First-principles data

ε-iron monosilicide was studied in MS2, where its calculated band gap equals 0.62 eV. Experiment gives FeSi (P213) a band gap of 0.06 eV (B20, approximate value). VNbCB [P3m1] was studied in DFT (PBEsol), where its elastic constant C13 equals 190.7 GPa, its elastic constant C33 equals 473.3 GPa, its elastic constant C44 equals 226.2 GPa, its Drude plasma energy (mean over directions) equals 5.999 eV, its Drude plasma energy (in the basal plane) equals 5.857 eV and its Drude plasma energy (along c) equals 6.272 eV. Within RPBE, TaTiN [P3m1] is found to have a density of states within about 0.2 eV of the Fermi level of 0.281 states/eV per atom and a mean Fermi velocity of 3.748 10⁵ m/s. NiAs-type SnPt was studied in r2SCAN meta-GGA, where its resistivity from phonons at 300 K (in the basal plane) equals 6.167 μΩ cm, its resistivity from phonons at 300 K (along c) equals 14.05 μΩ cm, its electron-phonon coupling constant λ equals 0.365 and its electrons' mean free path at 300 K equals 14.42 nm. Within HSE03, beryllium sulfate [I-4] is found to have a calculated band gap of 8.70 eV. matlockite-type BaFBr [P4/nmm] was studied in DFT (PBEsol), where its volume equals 24.4 Å³/atom. In experiments on BaFBr (P4/nmm), the volume is 25.20 Å³/atom (diffraction). antifluorite rubidium telluride (under uniaxial strain of -2% in the [001] direction) was studied in r2SCAN meta-GGA, where its density equals 3.190 g/cm³, its mean distance to the nearest neighbour equals 3.696 Å, its shortest distance from Rb to its first shell of neighbours equals 3.696 Å, its longest distance from Rb to its first shell of neighbours equals 3.696 Å and its mean transverse strain equals 0.603 %. Experimentally, unstrained Rb2Te (phase not stated) has a density of 3.62 g/cm³ (pycnometric). ordered Ga<sub>0.5</sub>Al<sub>0.5</sub>As [I-42d] (lattice fixed to that of GaAlP<sub>2</sub>) was studied in HSE06@PBE, where its calculated smallest direct gap equals 1.850 eV. VTaO4 [I-4m2] was studied in DFT (PBE), where its magnetic moment equals 0.32 μB/atom. Within EAM (force field), CuW [P4/nmm] (remark: doubtful: it relaxed to a cell whose proportions differ from the given one's by over 8%) is found to have a volume of 14.5 Å³/atom. Within DFT (PBE), GaAg [P-6m2] (remark: doubtful) is found to have a density of states within about 0.2 eV of the Fermi level of 0.245 states/eV per atom. Within DFT (PBEsol), NiTa<sub>3</sub> [Pm-3m] is found to have a density of 15.62 g/cm³, a mean distance to the nearest neighbour of 2.828 Å, a lattice constant a of 3.999 Å and a mean distance from the Ta site to its 12 nearest neighbours of 2.828 Å. AuScGe [P6<sub>3</sub>mc] (+0.5% (0001) biaxial strain) was studied in DFT (PBE), where its energy relative to the unstrained cell equals 0.675 meV/atom and its mean in-plane stress, positive in tension equals 1.198 GPa. Within DFT (PBEsol), delafossite copper gallium oxide [R-3m] is found to have a bulk modulus of 167 GPa. When it is measured, the bulk modulus is 202 GPa (delafossite, powder). MoNi [Pm-3m] was studied in SevenNet-0 (machine-learned potential) (remark: without LO-TO splitting), where its highest zone-center phonon equals 159 cm-1. Within r2SCAN meta-GGA, TaWMoAl [F-43m] is found to have a calculated band gap of 0.00 eV. Within PBEsol+D3, CaGaSiH [P3m1] (+3% biaxial strain in the (0001) plane, other dimensions held) is found to have a calculated band gap of 0.00 eV. loellingite iron diarsenide (pressure: 20 GPa) was studied in DFT (PBEsol) (remark: without LO-TO splitting), where its highest zone-center phonon equals 407 cm-1. Within HSE06 hybrid DFT, rutile germanium dioxide [P4<sub>2</sub>/mnm] is found to have a calculated smallest direct gap of 3.558 eV. As measured, GeO2 (P42/mnm) has a band gap of 4.6 eV (rutile, single crystal, spectroscopic ellipsometry). Within DFT (PBEsol), rutile SnO2 [P42/mnm] (-1.6% biaxial strain in the (001) plane) is found to have a strain normal to the (001) plane of 1.214 %. cooperite (platinum(II) sulfide) (under uniaxial strain of -0.5% in the [001] direction) was studied in DFT (PBEsol), where its calculated band gap equals 0.55 eV. When unstrained PtS (P42/mmc) is measured, the optical gap is 0.8 eV (298 K). Within DFT (PBEsol), B32 lithium aluminide (pressure: 10 GPa) is found to have a lattice constant a of 6.011 Å, a density of 2.074 g/cm³, a mean distance to the nearest neighbour of 2.603 Å, a shortest distance from Al to its first shell of neighbours of 2.603 Å, a longest distance from Al to its first shell of neighbours of 2.603 Å and a change in volume of -13.93 %. Experimentally, LiAl (δ, cubic, Fd-3m) at ambient pressure has a density of 1.725 g/cm³. Experimentally, LiAl (δ, cubic, Fd-3m) at ambient pressure has a = 6.37 Å. 2H-zinc sulfide (-0.8% (0001) biaxial strain) was studied in DFT (PBEsol), where its strain normal to the (0001) plane equals 0.502 %. anatase titanium dioxide [I4<sub>1</sub>/amd] (pressure: 4.5 GPa) was studied in PET-OMAD-S (machine-learned potential), where its lowest optical phonon at the zone centre (negative if imaginary) equals 138.9 cm⁻¹, its mean lattice thermal conductivity at 300 K equals 9.770 W/(m K), its lattice thermal conductivity across the c axis at 300 K equals 11.66 W/(m K), its lattice thermal conductivity along the c axis at 300 K equals 5.992 W/(m K) and its mean lattice thermal conductivity at 300 K with a single isotope of each element equals 9.803 W/(m K). Experiment gives TiO2 (I41/amd) a thermal conductivity of 13.9 W/(m K) (film, 345 nm, in the basal plane, 295 K, beam-offset time-domain thermoreflectance) and a thermal conductivity of 4.3 W/(m K) (film, 345 nm, along c, 295 K, time-domain thermoreflectance). Experiment gives TiO2 (anatase, I41/amd) a thermal conductivity of 5.7 W/(m K) (300 nm polycrystalline sputtered film, through-thickness, electrical conductivity below 3 S/m, pulsed light heating thermoreflectance). Within DFT (PBEsol), calcite CaCO3 [R-3c] is found to have an elastic constant C33 of 86.52 GPa, an elastic constant C44 of 34.42 GPa, a Poisson's ratio (Hill average) of 0.324, a longitudinal speed of sound in a polycrystal of 6.740 km/s, a transverse speed of sound in a polycrystal of 3.440 km/s and an elastic Debye temperature of 499.2 K. In the lab, CaCO3 (R-3c) shows a C33 of 85.2 GPa (Brillouin spectroscopy), a C44 of 33.5 GPa (calcite), a Poisson's ratio of 0.316 (calcite, 298 K, Hill average of single-crystal stiffnesses, ultrasonic pulse), a longitudinal speed of sound of 6.26 km/s (calcite, isotropic polycrystal average), a transverse speed of sound of 3.45 km/s (calcite, 298 K, Hill average from measured single-crystal stiffnesses, ultrasonic pulse) and a Debye temperature of 494.8 K (calcite, single crystal, 298 K, from elastic constants, Hill average from single-crystal elastic constants, ultrasonic pulse). half-Heusler TaCoSn [F-43m] was studied in DFT-LDA, where its volume equals 16.6 Å³/atom. rhombohedral Sb [R-3m] was studied in PET-OMAD-S (machine-learned potential), where its volume equals 29.8 Å³/atom. In experiments on it, the volume is 30.20 Å³/atom (diffraction). Lu<sub>2</sub>YB<sub>6</sub> [R-3m] was studied in WC (remark: doubtful: it includes the strain energy of another functional's geometry), where its energy of mixing from YB2 and LuB2 in the P6/mmm structure equals 8.520 meV/atom. tungsten [Im-3m] was studied in DFT (PBEsol), where its resistivity at 300 K equals 5.2 μΩ cm. Experimentally, W (Im-3m) has a resistivity of 5.5 μΩ cm (body-centered cubic). rhombohedral Al4C3 [R-3m] (+0.8% uniaxial strain along [0001]) was studied in DFT-LDA, where its calculated smallest direct gap equals 1.989 eV. trigonal barium disilicide [P-3m1] was studied in r2SCAN meta-GGA, where its formation energy equals -0.42 eV/atom. As measured, BaSi2 (Pnma) has a formation enthalpy of -140 kJ/mol (powder, Knudsen effusion vapour pressures). Mg<sub>2</sub>CaSb<sub>2</sub> [P-3m1] was studied in HSE06@PBE, where its calculated smallest direct gap equals 1.986 eV.